Computed values

Task: estimate the SevenNet-0 (machine-learned potential) result for orthorhombic titanium vanadium oxide (TiVO₄) in P2₁2₁2₁, no. 19.
Answer: volume 11.0 Å³ per atom

Task: estimate the r2SCAN result for tetragonal Cs₃FO₄ in I4/mmm, no. 139 (at 8 GPa).
Answer: volume 19.6 Å³ per atom

Task: estimate the PET-OMat-S (machine-learned potential) result for AgMn2GaSe4 in I-42m (remark: not the ground state).
Answer: volume 25.6 Å³ per atom

Task: estimate the r2SCAN+D3(BJ) result for triclinic C₇H₆N₄S in P1̄, no. 2 (at 0.5 GPa).
Answer: volume 10.2 Å³ per atom
Experimentally, C7H6N4S (P-1) at ambient pressure has a volume of 11.13 Å³/atom (100 K, diffraction).

Task: estimate the r2SCAN result for cubic Au₁₂Zn₃Cu intermetallic in Im3̄m, no. 229.
Answer: volume 16.6 Å³ per atom

Q: What does HSE06 give for monoclinic Fe₇O₁₂Si₂ in C2/c, no. 15?
A: The volume is 10.2 Å³ per atom.

Q: What does r2SCAN give for TaMo7 in Immm?
A: The volume is 15.9 Å³ per atom.

Q: What does PBEsol give for tetragonal calcium iron iridium germanide (Ca₂FeIr₄Ge₃) in P4̄m2, no. 115?
A: The volume is 17.4 Å³ per atom.

Q: What does HSE03 give for monoclinic S₂SbSnY₄ in P2/m, no. 10?
A: The volume is 25.4 Å³ per atom.

Task: estimate the r2SCAN result for rhombohedral C₂CaCdO₆ in R3̄, no. 148.
Answer: volume 12.0 Å³ per atom

Task: estimate the r2SCAN result for monoclinic As₈Au₄BaSr₅Zn₄ in C2/m, no. 12 (at 0.5 GPa).
Answer: volume 24.2 Å³ per atom

Q: What does GFN1-xTB (tight binding) give for InGaAl5P7 in R3m?
A: The volume is 22.2 Å³ per atom.

Q: What does MEAM (force field) give for tetragonal Mn₂Fe₃Co₅ intermetallic in P4/mmm, no. 123 (at 6 GPa)?
A: The volume is 11.2 Å³ per atom.

Q: What does PBEsol give for monoclinic Sc₃Se₂Si in C2/c, no. 15?
A: The volume is 19.8 Å³ per atom.

Q: What does r2SCAN+rVV10 give for hexagonal caesium nickel fluoride (magnetic ordering: ferromagnetic)?
A: The volume is 16.9 Å³ per atom.
When CsNiF3 (P63/mmc) is measured, the volume is 17.60 Å³/atom (diffraction).

Task: estimate the PBEsol result for orthorhombic cobalt iron bismuth oxide (CoFeBi₂O₈) in Cmmm, no. 65 (biaxial ε∥ = +1.5%, (100) plane).
Answer: volume 11.9 Å³ per atom

Task: estimate the PET-MAD-S 1.6 (machine-learned potential) result for monoclinic MgGa intermetallic in C2/m, no. 12 (+1.6% uniaxial strain parallel to [001]).
Answer: volume 19.0 Å³ per atom
Experiment gives unstrained MgGa (I41/a) a volume of 19.16 Å³/atom (diffraction).

Task: estimate the r2SCAN result for tetragonal Ti₄MoWNi₂ intermetallic in P4/mmm, no. 123.
Answer: volume 14.6 Å³ per atom

Q: What does r2SCAN give for orthorhombic Ti₅Al intermetallic in Cmmm, no. 65?
A: The volume is 16.9 Å³ per atom.

Q: What does WC give for trigonal GeIO₆Sc in P312, no. 149 (remark: doubtful: it relaxed to a cell whose proportions differ from the given one's by over 8%)?
A: The volume is 11.5 Å³ per atom.

Task: estimate the PET-OMat-S (machine-learned potential) result for trigonal scandium hafnium tantalum oxide (ScHfTaO₆) in P3̄1c, no. 163 (biaxial ε∥ = -2.25%, (0001) plane).
Answer: volume 12.1 Å³ per atom

Task: estimate the r2SCAN result for orthorhombic sodium thorium fluoride (Na₂ThF₆) in Immm, no. 71.
Answer: volume 14.3 Å³ per atom

Q: What does PBEsol+D3(BJ) give for tetragonal AsGaO₂S in P4mm, no. 99?
A: The volume is 14.0 Å³ per atom.

Task: estimate the HSE06 result for InScN2 in P-6m2.
Answer: volume 14.0 Å³ per atom

Q: What does PBEsol give for orthorhombic NbW intermetallic in Cmmm, no. 65?
A: The volume is 16.4 Å³ per atom.

Q: What does PET-OMat-S (machine-learned potential) give for orthorhombic lithium gallium aluminum oxide (Li₂GaAlO₄) in Pmn2₁, no. 31?
A: The volume is 10.6 Å³ per atom.

Task: estimate the PBEsol result for tetragonal FeRu₄In₅ intermetallic in P4/mmm, no. 123.
Answer: volume 16.1 Å³ per atom

Task: estimate the MACE-MPA-0 (machine-learned potential) result for rhombohedral platinum copper germanide (Pt₃CuGe₆) in R3̄m, no. 166 (+3% uniaxial strain parallel to [0001]).
Answer: volume 18.1 Å³ per atom

Task: estimate the r2SCAN+rVV10 result for monoclinic C₁₀H₈As₃O₆Nb in C2, no. 5.
Answer: volume 13.3 Å³ per atom

Task: estimate the PET-OMat-S (machine-learned potential) result for Mn8Co10NiPd in I4/mmm (-1.2% biaxial strain in the (001) plane).
Answer: volume 11.6 Å³ per atom

Task: estimate the r2SCAN+rVV10 result for monoclinic Mo₄SeTe₇ in Cm, no. 8 (biaxial ε∥ = -3.6%, (100) plane).
Answer: volume 23.9 Å³ per atom

Q: What does r2SCAN give for trigonal CoTi₂Cu₂ intermetallic in P3̄m1, no. 164 (remark: doubtful)?
A: The volume is 13.7 Å³ per atom.